{"formula": "InCuSiS4", "sg": "I-4, #82", "xc": "r²SCAN", "cell volume per atom [Å^3/atom]": 21.8}
{"formula": "MgAlO5P", "sg": "P21/c, #14", "xc": "r2SCAN+rVV10", "cell volume per atom [Å^3/atom]": 12.3}
{"formula": "Rb2SiAs2", "sg": "Ibam, #72", "xc": "r²SCAN", "cell volume per atom [Å^3/atom]": 32.5}
{"formula": "NaLiCdO2", "sg": "P3m1", "xc": "r²SCAN", "cell volume per atom [Å^3/atom]": 12.4}
{"formula": "Mo2Dy2O7 pyrochlore", "xc": "r²SCAN", "cell volume per atom [Å^3/atom]": 12.3}
{"formula": "AgTe2", "sg": "Pa-3, #205", "xc": "r2SCAN+rVV10", "cell volume per atom [Å^3/atom]": 28.1}
{"formula": "CoZrGe", "sg": "Pnma, #62", "xc": "r²SCAN", "cell volume per atom [Å^3/atom]": 15.6}
{"formula": "HfAs2 (hafnium diarsenide)", "sg": "Pnma, #62", "xc": "r2SCAN+rVV10", "cell volume per atom [Å^3/atom]": 18.6}
{"formula": "RuB (ruthenium monoboride)", "sg": "P-6m2, #187", "xc": "r²SCAN", "cell volume per atom [Å^3/atom]": 10.1}
{"formula": "ZnZr3O", "sg": "Cmcm, #63", "xc": "r²SCAN", "cell volume per atom [Å^3/atom]": 16.9}
{"formula": "MgZnSeS", "sg": "P3m1", "xc": "r2SCAN+rVV10", "cell volume per atom [Å^3/atom]": 22.6}
{"formula": "Mn3Mg2O8", "sg": "C2/m, #12", "xc": "r2SCAN+U", "cell volume per atom [Å^3/atom]": 10.1}
{"formula": "double perovskite MoMnBa2O6", "xc": "r²SCAN", "cell volume per atom [Å^3/atom]": 13.7, "measured": "volume 13.62 Å³/atom (diffraction)"}
{"formula": "CaMnFeGe2", "sg": "P4/nmm", "xc": "r²SCAN", "cell volume per atom [Å^3/atom]": 18.0}
{"formula": "Ti5HfN4", "sg": "C2/m, #12", "xc": "r²SCAN", "cell volume per atom [Å^3/atom]": 11.8}
{"formula": "Sn3Ti10Sb3", "sg": "P-62m, #189", "xc": "r²SCAN", "cell volume per atom [Å^3/atom]": 18.9}
{"formula": "FeGe", "sg": "C2/m", "xc": "r²SCAN", "cell volume per atom [Å^3/atom]": 14.2, "measured": "FeGe (P213): volume 12.89 Å³/atom (diffraction)"}
{"formula": "ZnAlPS", "sg": "Pmm2", "xc": "r²SCAN", "cell volume per atom [Å^3/atom]": 20.0}
{"formula": "In2O5P", "sg": "C2/m, #12", "xc": "r²SCAN", "cell volume per atom [Å^3/atom]": 13.0, "measured": "In2O5P (P-1): volume 12.28 Å³/atom (diffraction)"}
{"formula": "BaW2O6", "sg": "Cmcm", "xc": "HSE06", "cell volume per atom [Å^3/atom]": 13.9}
{"formula": "Pt3U", "sg": "P63/mmc, #194", "case": "nonmagnetic calculation", "xc": "r²SCAN", "cell volume per atom [Å^3/atom]": 17.6, "measured": "Pt3U (P63/mmc): volume 17.62 Å³/atom (diffraction)"}
{"formula": "InScTe3", "sg": "Cmc21, #36", "xc": "r2SCAN+rVV10", "cell volume per atom [Å^3/atom]": 33.0}
{"formula": "PbInBa", "sg": "P63/mmc, #194", "xc": "r²SCAN", "cell volume per atom [Å^3/atom]": 35.9}
{"formula": "CeNiBC", "sg": "P4/nmm", "xc": "r²SCAN", "cell volume per atom [Å^3/atom]": 12.6}
{"formula": "Co3YGeB", "sg": "P6/mmm, #191", "xc": "r²SCAN", "cell volume per atom [Å^3/atom]": 12.4}
{"formula": "YO(OH)", "sg": "P21/m", "xc": "r2SCAN+rVV10", "cell volume per atom [Å^3/atom]": 10.9}
{"formula": "VAgRb2Cl6", "sg": "P-3m1, #164", "xc": "HSE06", "cell volume per atom [Å^3/atom]": 29.6}
{"formula": "Ti3Nd2O8Cl2", "sg": "Pbcn, #60", "xc": "r2SCAN+rVV10", "cell volume per atom [Å^3/atom]": 14.2}
{"formula": "CoBaNaH6", "sg": "F-43m, #216", "xc": "r²SCAN", "cell volume per atom [Å^3/atom]": 12.1}
{"formula": "YIrGe", "sg": "Pnma", "xc": "r²SCAN", "cell volume per atom [Å^3/atom]": 18.7}
{"formula": "La4As3", "sg": "I-43d, #220", "xc": "r2SCAN+rVV10", "cell volume per atom [Å^3/atom]": 27.6}
{"formula": "GaCo8Fe4Si3", "sg": "Pm-3m, #221", "xc": "r²SCAN", "cell volume per atom [Å^3/atom]": 11.1}